{"compound": "PbGe2C", "space_group": "R3m", "method": "LDA", "average volume per atom [Å³/atom]": 19.4}
{"compound": "CdMgSSe", "space_group": "Cm", "method": "PBE", "average volume per atom [Å³/atom]": 26.4}
{"compound": "V6GeGa", "space_group": "Pm-3", "method": "SevenNet-0 (machine-learned potential)", "average volume per atom [Å³/atom]": 13.6}
{"compound": "NbWCN", "space_group": "Pmm2", "method": "PBEsol", "average volume per atom [Å³/atom]": 10.5}
{"compound": "Ti2AlC4", "space_group": "Fd-3m", "system": "at 9 GPa", "method": "PBEsol", "average volume per atom [Å³/atom]": 11.2}
{"compound": "Cd2Ge", "space_group": "Fm-3m", "method": "PBEsol", "average volume per atom [Å³/atom]": 22.6}
{"compound": "T′-La2PdO4", "system": "at 6 GPa", "method": "PET-OMat-S (machine-learned potential)", "average volume per atom [Å³/atom]": 14.4, "measured": "La2PdO4 (I4/mmm) at ambient pressure: volume 14.82 Å³/atom (diffraction)"}
{"compound": "GaAlN2", "space_group": "R3m", "system": "+3% biaxial strain in the (0001) plane", "method": "PW91", "average volume per atom [Å³/atom]": 11.9}
{"compound": "Hf8C3N3", "space_group": "Cm", "system": "Cm order with 50% unlike pairs", "method": "PBEsol", "average volume per atom [Å³/atom]": 13.4}
{"compound": "YScGa4N6", "space_group": "Cm", "system": "-0.8% biaxial strain in the (100) plane", "method": "PBEsol", "average volume per atom [Å³/atom]": 12.6}
{"compound": "HfWN2", "space_group": "P-3m1", "system": "+1% biaxial strain in the (10-10) plane", "method": "PBEsol", "average volume per atom [Å³/atom]": 10.8}
{"compound": "In2O3", "space_group": "P3_121", "system": "+0.5% biaxial strain in the (11-20) plane", "method": "MACE-MPA-0 (machine-learned potential)", "average volume per atom [Å³/atom]": 12.8, "measured": "unstrained In2O3 (R-3c): volume 12.61 Å³/atom (diffraction)"}
{"compound": "In3Ga5Te3Se5", "space_group": "P3m1", "system": "-1.5% biaxial strain in the (0001) plane", "method": "PET-OMat-S+D3(BJ) (machine-learned potential)", "average volume per atom [Å³/atom]": 27.7}
{"compound": "Ni2PtPd", "space_group": "Pmmm", "method": "EAM (force field)", "average volume per atom [Å³/atom]": 12.8}
{"compound": "Sn5Si3", "space_group": "R3m", "method": "PBEsol", "average volume per atom [Å³/atom]": 28.8}
{"compound": "ScAlO3", "space_group": "Cm", "system": "-0.75% biaxial strain in the (100) plane", "method": "rigid-ion Morse (force field)", "average volume per atom [Å³/atom]": 11.1, "measured": "unstrained ScAlO3 (Pnma): volume 9.30 Å³/atom (diffraction)"}
{"compound": "InGaN2", "space_group": "P3m1", "system": "-0.5% uniaxial strain along [0001]", "method": "PBEsol", "average volume per atom [Å³/atom]": 13.3}
{"compound": "Sr2PtPd3As4", "space_group": "Cm", "system": "-1.2% biaxial strain in the (001) plane", "method": "PET-MAD-S 1.6 (machine-learned potential)", "average volume per atom [Å³/atom]": 20.0}
{"compound": "Sr2RuO4", "space_group": "Fmmm", "method": "PBEsol", "remark": "doubtful: it relaxed to a cell whose proportions differ from the given one's by over 8%", "average volume per atom [Å³/atom]": 13.3, "measured": "Sr2RuO4 (I4/mmm): volume 13.64 Å³/atom (diffraction)"}
{"compound": "dhcp Al", "space_group": "P6_3/mmc", "method": "r²SCAN", "average volume per atom [Å³/atom]": 15.9, "measured": "Al (Fm-3m): volume 16.41 Å³/atom (diffraction)"}
{"compound": "SrNiOTe", "space_group": "Cmcm", "method": "PBE", "average volume per atom [Å³/atom]": 23.1}
{"compound": "TaAs", "space_group": "I4_1md", "method": "PET-OMat-S (machine-learned potential)", "average volume per atom [Å³/atom]": 17.6}
{"compound": "anti-CdCl2-type Cs2O", "system": "+1.2% biaxial strain in the (0001) plane", "method": "PBEsol+D3(BJ)", "average volume per atom [Å³/atom]": 30.3, "measured": "unstrained Cs2O (R-3m): volume 33.10 Å³/atom (diffraction)"}
{"compound": "tetragonal BaTiO3", "method": "rigid-ion Morse (force field)", "remark": "doubtful", "average volume per atom [Å³/atom]": 12.8, "measured": "volume 12.85 Å³/atom (diffraction)"}